Calculated properties

crystal; symmetry; system; method; result; measured
orthorhombic ZrVSi2; Pmmm; -; optB88-vdW; formation enthalpy -0.28 eV/atom; -
Mn5FeSn2; Amm2; -; DFT-PBE; "cell parameter a 4.301 angstrom; unit cell dimension b 5.452 angstrom; c-axis length 9.416 angstrom; crystallographic density D_x 8.543 g cm⁻³; average nearest-neighbour interatomic distance 2.519 angstrom; smallest first-neighbour distance of iron 2.442 angstrom"; -
SnGe7; P-43m; -; DFT-PBEsol; formation enthalpy 0.03 eV/atom; -
zinc-blende HgSe; F-43m; on the lattice of CdSe; PBEsol+D3(BJ); "Hill-averaged shear modulus G_H 12.32 GPa; modulus of elasticity (Hill average) 35.08 GPa; elastic stiffness c44 19.97 GPa; polycrystalline transverse sound velocity 1.198 km/s; Debye temperature from elastic constants 134.9 K"; "unstrained HgSe (F-43m): shear modulus = 14.8 GPa (isotropic average of measured elastic constants), C44 = 23.07 GPa (0 K, 10 MHz ultrasonic pulse-echo); unstrained HgSe (zincblende, F-43m): Debye temperature = 151 K (from elastic constants, low-temperature limit)"
Hf3RuN4; R-3m; -; PET-OMat-S (machine-learned potential); lowest zone-center optical phonon frequency (negative if imaginary) 84.40 cm⁻¹; -
tetragonal CsAgF2; P4/mmm; -; DFT-PBEsol; electron effective mass 0.42 m0; -
rhombohedral HfZr2Nb2N5; R3m; +0.5% uniaxial strain along [0001]; DFT-PBE; volume 11.5 Å^3/atom; -
Co3NiSi8; Pm-3m; -4.5% biaxial strain in the (110) plane; DFT-PBEsol; electronic DOS in a window of about ±0.4 eV centered on the Fermi energy 0.272 states/eV per atom; -
Sr2TiNbO6; P4/mmm; +1.5% shear strain between [110] and [001]; SCAN; electronic DOS in a window of about ±0.2 eV centered on the Fermi energy 0.214 states/eV per atom; -
HfWO5; Pmn21; at 5 GPa; DFT-PBE; "cell parameter a 3.827 angstrom; unit cell dimension b 3.899 angstrom; c-axis length 13.23 angstrom; crystallographic density D_x 7.442 g cm⁻³; average nearest-neighbour interatomic distance 1.894 angstrom; smallest first-neighbour distance of hafnium 1.966 angstrom"; -
zinc-blende BN; -; +1% biaxial strain in the (001) plane; GFN1-xTB (tight binding); volume 6.0 Å^3/atom; unstrained BN (F-43m): volume = 5.91 Å³/atom (diffraction)
InGa2Al2N5; Cm; -; DFT-PBEsol; "smallest first-neighbour distance of indium 2.120 angstrom; distance from In to its farthest first-shell neighbor 2.141 angstrom"; -
cubic K2NaFeF6; Fm-3m; on the lattice of Rb2NaFeF6; hybrid DFT (HSE06); magnetic moment per atom 0.50 Bohr magnetons per atom; -
Cd2SSe; R-3m; -; PET-OMAD-S (machine-learned potential); volume 21.0 Å^3/atom; -
rhombohedral ordered Na0.5K0.5NbO3; R3; -; DFT-PBEsol; electron effective mass 0.68 m0; -
monoclinic ordered Mg0.5Cd0.25Zn0.25O; Pm; -0.8% biaxial strain in the (001) plane; DFT-PBEsol; volume 12.8 Å^3/atom; -
monoclinic Sn3CdO4; C2/m; -; vdW-DF-C09; volume 16.1 Å^3/atom; -
trigonal InGa2BP4; P3m1; P3m1 order with 10% unlike pairs; PET-MAD-S 1.6 (machine-learned potential); energy difference ΔE with respect to the P3m1 arrangement having 20% dissimilar-atom pairs -0.875 meV atom⁻¹; -
GaAl2As3; I-4m2; -; DFT-PBE; "cell parameter a 4.062 angstrom; c-axis length 17.18 angstrom; crystallographic density D_x 4.083 g cm⁻³; average nearest-neighbour interatomic distance 2.482 angstrom; smallest first-neighbour distance of aluminum 2.480 angstrom; distance from Al to its farthest first-shell neighbor 2.483 angstrom"; -
orthorhombic Ta2VCrNi2; Amm2; -; DFT-PBE; largest local magnetic moment (spin contribution) 0.000 Bohr magnetons; -
rock-salt InP; -; -; GFN1-xTB (tight binding); incompressibility 101 GPa; bulk modulus = 130 GPa (NaCl, high-pressure phase, extrapolated to zero pressure, ADXD)
tetragonal La2PbS4; I-42d; -1.6% biaxial strain in the (110) plane; PET-OMAD-S (machine-learned potential); "strain-induced change in total energy 3.497 meV atom⁻¹; average in-plane normal stress (+ tensile, − compressive) -1.551 GPa"; -
SI2; P42/mnm; -; r2SCAN+D3(BJ); calculated smallest valence-to-conduction band gap at the same k-point 1.251 eV; -
tetragonal CoAgAl; I4mm; -1.6% uniaxial strain along [001]; DFT (r2SCAN); average electron speed at the Fermi level 4.693 10⁵ m/s; -